Computed values

MoP$_2$ (C2/m)
functional: HSEsol
theoretical bandgap energy: 0.00 eV
measured: MoP2 (orthorhombic Cmc21): band gap = 0 eV (metallic, no gap)